Simulation summary

r2SCAN+rVV10 gives Tl₂InPaS₅ in Cmc2₁, #36 a heat of formation of -1.05 eV/atom.
r2SCAN predicts that Na₂YScS₄ in P2/m, #10 has a heat of formation of -2.07 eV/atom.
r2SCAN gives CeScO₂Se in P4mm, #99 a heat of formation of -3.29 eV/atom.
r2SCAN gives PbTiO₃ in R3̄c, #167 a heat of formation of -2.52 eV/atom. In the lab, PbTiO3 (P4mm) shows a formation enthalpy of -1194 kJ/mol (298 K, Kubaschewski's thermochemical tables).
r2SCAN gives SrPtZn in P6₃/mmc, #194 a heat of formation of -0.78 eV/atom.
r2SCAN+rVV10 predicts that ordered AuTe₁.₅Se₀.₅ in P1̄, #2 has a heat of formation of -0.04 eV/atom.
r2SCAN gives BaSr₂ in R3̄m, #166 a heat of formation of -0.01 eV/atom.
r2SCAN gives Sc₆GeAs₂S₃ in C2/m, #12 a heat of formation of -1.77 eV/atom.
r2SCAN gives ordered Ta₀.₅Nb₀.₅ in Fd3̄m, #227 a heat of formation of 0.00 eV/atom.
r2SCAN predicts that Ta4W3Cr in P4/mmm has a heat of formation of -0.04 eV/atom.
r2SCAN predicts that Li₃Dy₂HoSe₆ in C2/m, #12 has a heat of formation of -1.96 eV/atom.
r2SCAN predicts that Na₄BiIn₃S₈ in R3̄m, #166 has a heat of formation of -1.03 eV/atom.
r2SCAN+U gives CoNb₂(P₂O₇)₃ in P2₁/c, #14 a heat of formation of -2.52 eV/atom.
r2SCAN predicts that TaRh4In3 in P4/mmm has a heat of formation of -0.51 eV/atom.
r2SCAN+rVV10 predicts that SrCaCdBi₂ in Cmc2₁, #36 has a heat of formation of -0.82 eV/atom.
r2SCAN+rVV10 predicts that Na₂HgTe₂ in Ibam, #72 has a heat of formation of -0.71 eV/atom.
r2SCAN predicts that Cu2PdSiSe4 in I-42m has a heat of formation of -0.30 eV/atom.
r2SCAN gives ZnSi₂P₃ in Imm2, #44 a heat of formation of -0.22 eV/atom.
r2SCAN+rVV10 gives Cs2CuBr5 in I4mm a heat of formation of -1.19 eV/atom.
r2SCAN+rVV10 predicts that C2H8NBr in P21/m has a heat of formation of -0.36 eV/atom.
r2SCAN gives Ca₂Pd₂Au₃ in C2/m, #12 a heat of formation of -0.69 eV/atom.
r2SCAN+rVV10 predicts that Cs2PtPo2 in Immm has a heat of formation of -0.79 eV/atom.
r2SCAN predicts that AgNpO2(SeO3) in P21/c has a heat of formation of -1.81 eV/atom.
r2SCAN gives Ti₃V₂B₆ in Cmmm, #65 a heat of formation of -0.95 eV/atom.